DFT-r2SCAN predicts that Ga4ZnAs4S [#160] has a net spin moment of 0.0 μB/atom.

Boltzmann equation in r²SCAN predicts that GeSiO4 [#65] (temperature: 300, grain: 20) has an average lattice thermal conductivity at 300 K from the Boltzmann transport equation with r2SCAN of 52.58 W/(m K), a κ_lat along the lowest-conductivity axis (T = 300 K, BTE, r²SCAN) of 40.84 W/(m K), a highest-to-lowest directional ratio of lattice thermal conductivity κl at 300 K obtained by solving the BTE with r2SCAN force constants of 1.68, an average frequency-normalised phonon linewidth at 300 K (Boltzmann transport, r2SCAN) of 0.70 %, a Wigner coherence term as a fraction of the total lattice thermal conductivity at 300 K (r2SCAN, Boltzmann transport) of 0.70 % and a r2SCAN orientationally averaged lattice thermal conductivity κ_lat for 20 nm grains at 300 K of 15.0 W/(m K).

r²SCAN+rVV10 predicts that Cs2ZnGeTe4 [C2/c] has an E_form of -0.8 eV/atom.

r²SCAN+U predicts that LiLaCu2O4 (lithium lanthanum copper oxide) [#139] has an elastic shear modulus of 66 GPa and a Young's modulus of 171 GPa.

DFT-r2SCAN gives intermetallic TaIr(0 1 1) surface [#51] a γ_surf of 2.7 J m⁻².

Boltzmann equation in PET-OMat, on a structure that the potential relaxed and DFT didn't gives MgNiO2 (magnesium nickel oxide) [#123] (temperature: 300) (remark: without scattering by spins) a lattice thermal conductivity along the b axis at 300 K from the Boltzmann transport equation with a machine-learning potential of 33.91 W/(m K) and a κL,c(300 K) from MLIP + phonon BTE of 30.75 W/(m K).

DFT-r2SCAN predicts that α-cristobalite silica [#92] has a bulk modulus B of 15 GPa. Measurements on it find a bulk modulus of 11.5 GPa (single crystal, X-ray diffraction under pressure).

r²SCANh predicts that Li2GeP2 [#122] has a V/N of 19 Å³/atom.

r²SCAN+rVV10 gives Ti2O6Te [#1] a calculated direct band gap of 2.67 eV.

DFT-r2SCAN gives Cu3Ge15O26 [#1] a V/N of 10 Å³/atom.

r²SCAN+U predicts that Cr12O17 (chromium oxide) [#5] has a D_calc of 5.13 g/cm3 and a ΔE vs. competing phases of 60 meV atom⁻¹.

Boltzmann equation in PET-MAD, on a structure that the potential relaxed and DFT didn't gives TiGe7O16 [#69] (temperature: 300) a 4-phonon scattering normalised by total scattering for heat-transporting modes at 300 K (phonon Boltzmann equation, MLFF) of 3.0 %, a phonon mean free path at 50% cumulative lattice thermal conductivity at 300 K (BTE, machine-learning potential) of 68.8 nm, a κL along a at 300 K (MLIP, BTE) of 24.84 W/(m K), a lattice thermal conductivity along the b axis at 300 K from the Boltzmann transport equation with a machine-learning potential of 24.06 W/(m K) and a κL,c(300 K) from MLIP + phonon BTE of 36.76 W/(m K).

r²SCAN+rVV10 gives tantalum trifluoride [#12] an E_form of -2.9 eV/atom.

r²SCAN+U gives the (1 1 -1) facet of Lu3BiMo2O12 (lutetium bismuth molybdenum oxide) [#3] a γ_surf of 0.9 J m⁻².

r²SCAN+rVV10, for the best-conducting or the mean polarisation gives In2SnTa2O6 (indium tin tantalum oxide) [#148] (remark: above a zero of ε1 at 0.44 eV that is too damped to count) a lowest plasmon energy for the electric field along the most conductive direction or averaged over directions of 12.75 eV.

r²SCAN, at 0 K, by one route predicts that Bi4WMoO12 (bismuth tungsten molybdenum oxide) [#4] has a spontaneous electric polarisation (Ps) of 78.0 μC cm⁻².

DFT-r2SCAN gives intermetallic Sc3Ru4Sn(2 1 1) surface [#229] a γ_surf of 2.3 J m⁻².

r²SCAN+rVV10 predicts that α-ZrBa2F8 has an elastic shear modulus of 30 GPa and a Young's modulus of 77 GPa.

DFT-HSE06 predicts that Lu2CrTh3O12 (lutetium chromium thorium oxide) [#111] has a calculated direct band gap of 3.56 eV.

Boltzmann equation in r²SCAN gives SrLa2Nb2WO12 [C2/c] a Wigner coherence term as a fraction of the total lattice thermal conductivity at 600 K (r2SCAN, Boltzmann transport) of 46.32 %, an average frequency-normalised phonon linewidth at 600 K (Boltzmann transport, r2SCAN) of 5.56 % and a r2SCAN direction-averaged lattice thermal conductivity κL at 600 K of 1.54 W/(m K).

DFT-r2SCAN predicts that intermetallic PtZn3 [#221] has a V/N of 14 Å³/atom.

r²SCAN+U predicts that Ti3CrCu3HoO12 [#1] has a bulk modulus B of 150 GPa.

DFT-r2SCAN gives Lu2TlC (lutetium thallium carbide) [#194] a V/N of 21 Å³/atom.

DFT-r2SCAN gives LiBaMgGaGeN4 [P2/m] an E_form of -0.6 eV/atom.